DFT results

Cr2 Mo1 Si6 (No. 21), biaxially strained by -0.5% in the (001) plane by PBE (remark: doubtful: the gap is so narrow that the bands may be inverted) → mean electron mass 0.65 m_e
Cs2 I6 Pb1 Sn1 (No. 83) by SevenNet-l3i5 (machine-learned potential) → volume 49.9 Å³/atom
B2 Ga1 N2 Sb1 (No. 156) by PBEsol → energy of formation 0.26 eV/atom
N2 Nb1 Zr1 (No. 123) by MACE-MPA-0 (machine-learned potential) → shear modulus (Hill average) 94.56 GPa, Young's modulus (Hill average) 256.0 GPa, elastic constant C11 406.0 GPa, elastic constant C12 290.2 GPa, elastic constant C13 171.9 GPa, elastic constant C33 545.8 GPa
In1 Ni1 Sb1 (No. 33) by PBE → lattice constant a 6.403 Å, lattice constant b 13.26 Å, lattice constant c 6.026 Å
PtPdSi (I-4m2) by r2SCAN → density of states within about 0.2 eV of the Fermi level 0.405 states/eV per atom, mean Fermi velocity 7.310 10⁵ m/s
Al2 Pt1 (No. 225), at the lattice parameters of Al2Cu by PBEsol → bulk modulus 198 GPa
N2 V1 W1 (No. 164) by PET-OMat-S (machine-learned potential) → volume 9.5 Å³/atom
Ga1 Ni2 Zn1 (No. 25), uniaxial strain ε = -0.75% along [001] by PBE → density of states within about 0.4 eV of the Fermi level 0.512 states/eV per atom, energy relative to the unstrained cell 0.013 meV/atom, uniaxial stress, positive in tension 0.050 GPa
PdBi2 (P31m) by PBEsol → density of states within about 0.2 eV of the Fermi level 0.425 states/eV per atom
SnPtSe4, sheet, +0.5% biaxial strain in its plane by PET-OMAD-S (machine-learned potential) → lowest optical phonon at the zone centre (negative if imaginary) 72.66 cm⁻¹
Ge1 Si1 (No. 53), shear strain of +4.5% between the [100] and [010] directions by MACE-MPA-0 (machine-learned potential) (remark: without LO-TO splitting) → top optical phonon 419 cm-1; vs experimental value: Si0.5Ge0.5 (diamond-type random alloy, Fd-3m): highest zone-centre phonon 490 cm⁻¹ (film, 300 K, Raman scattering)